* trigonal Zn$_{2}$CdS$_{3}$ (P3m1), biaxial ε$_{∥}$ = +2.4%, (0001) plane: PBE ε$_{zz}$ (z normal to the (0001) plane) -1.536 %
* monoclinic Pd$_{2}$GeSi (P2$_{1}$/m): PBEsol density of states N(E) averaged over approximately E$_{F}$ ± 0.2 eV 0.251 states/eV per atom
* monoclinic Ga$_{4}$Te$_{2}$SeS (Cm): PET-OMAD-S (machine-learned potential) atomic volume 24 Å3/atom
* triclinic Sb$_{4}$Se$_{3}$Te$_{3}$ (P-1), biaxial ε$_{∥}$ = +1%, (001) plane: HSEsol calculated band gap 0.0 eV [experiment: unstrained Sb2Se1.5Te1.5 (alloy): optical gap 0.09 eV (optical properties)]
* MnZn3 (P4/mmm), +2.25% biaxial strain in the (100) plane: PBEsol magnetic moment 0.0 μB per atom
* hexagonal GaPtMn (P6$_{3}$/mmc), -1% strain applied along the [1-100] axis: PBEsol calculated band gap 0.0 eV
* orthorhombic FeLiF$_{3}$ (Cmc2$_{1}$), biaxial ε$_{∥}$ = +2.4%, (001) plane: AM05 magnetic moment 0.0 μB per atom
* HfNb3O8 (Immm), -3% biaxial strain in the (001) plane: MACE-MPA-0 (machine-learned potential) atomic volume 12 Å3/atom
* cubic CaZrO3 (Pm-3m), on the lattice of SrZrO3: TPSS (remark: doubtful) directionally averaged hole effective mass (harmonic mean) 1.306 mₑ
* trigonal W$_{2}$SeTe$_{3}$ (P3m1), -2.4% biaxial strain parallel to (0001), zero out-of-plane strain: rev-vdW-DF2 (remark: doubtful) strain-induced change in total energy 17.16 meV atom⁻¹
* In3GaSe4 (P3m1), -1% biaxial strain in the (0001) plane: PBE+D3(BJ) calculated band gap 0.5 eV
* h-ScN (P6$_{3}$/mmc), initially wurtzite: r2SCANh calculated band gap 1.5 eV [experiment: ScN (Fm-3m): band gap 0.9 eV]
* rhombohedral AlInN$_{2}$ (R-3m): PBE calculated density 6.578 g cm⁻³, average nearest-neighbor distance 2.158 Å, unit-cell edge length a 3.103 Å, unit-cell edge length c 15.42 Å, average nearest-neighbor distance at the 6-coordinate In site 2.313 Å
* monoclinic AlGaO$_{3}$ (Cm), 3 GPa: PBEsol calculated band gap 3.3 eV [experiment: AlGaO3 (alloy, R-3c): band gap 6.45 eV (film, XPS energy-loss onset)]
* monoclinic Ti$_{3}$Hf$_{3}$N$_{4}$O$_{6}$ (Cm), biaxial ε$_{∥}$ = -1.2%, (001) plane: SevenNet-l3i5+D3(BJ) (machine-learned potential) strain-induced change in total energy 4.283 meV atom⁻¹, half-trace of the in-plane stress tensor (compression negative) -4.551 GPa
* orthorhombic NbHf$_{2}$Sc (Pmm2), biaxial ε$_{∥}$ = +1.5%, (001) plane: PBE longest center-to-vertex distance in the Hf coordination polyhedron 3.247 Å, ε$_{zz}$ (z normal to the (001) plane) -1.334 %
* monoclinic MnGeO$_{2}$ (C2/m): rev-vdW-DF2 calculated density 5.428 g cm⁻³, average nearest-neighbor distance 2.055 Å, unit-cell edge length a 4.407 Å, unit-cell edge length b 4.251 Å, unit-cell edge length c 10.42 Å, β (conventional cell) 90.48 deg
* NaCuAs (P63/mmc): PBE atomic volume 21 Å3/atom
* B1 HfN: LDA heat of formation -2.1 eV atom⁻¹ [experiment: formation enthalpy -373.6 kJ/mol (cubic, 298 K)]
* tetragonal TiSrO$_{3}$ (P4mm): RPBE+U (remark: without LO-TO splitting) highest-frequency Γ mode without LO–TO splitting 495 1/cm [experiment: TiSrO3 (cubic perovskite, Pm-3m): highest zone-centre phonon 544 cm⁻¹ (single crystal, 300 K, infrared ellipsometry)]
* cubic Bi$_{4}$Cu$_{3}$Eu$_{3}$ (I-43d): PBE+U magnetic moment 0.0 μB per atom
* rhombohedral AlGaSe$_{3}$ (R-3c): MACE-MPA-0 (machine-learned potential) G$_{VRH}$ 19.15 GPa, Young's modulus (Voigt–Reuss–Hill average) 50.95 GPa, c$_{11}$ 100.5 GPa, c$_{12}$ 55.67 GPa, c$_{13}$ 25.87 GPa, c$_{33}$ 61.99 GPa
* AuAg2Bi2 (Cmce), +2.4% biaxial strain in the (100) plane, other dimensions held: RPBE (remark: doubtful) density of states N(E) averaged over approximately E$_{F}$ ± 0.2 eV 0.431 states/eV per atom
* orthorhombic AlB$_{7}$P$_{8}$ (Fmm2): rev-vdW-DF2 average electron effective mass 0.30 mₑ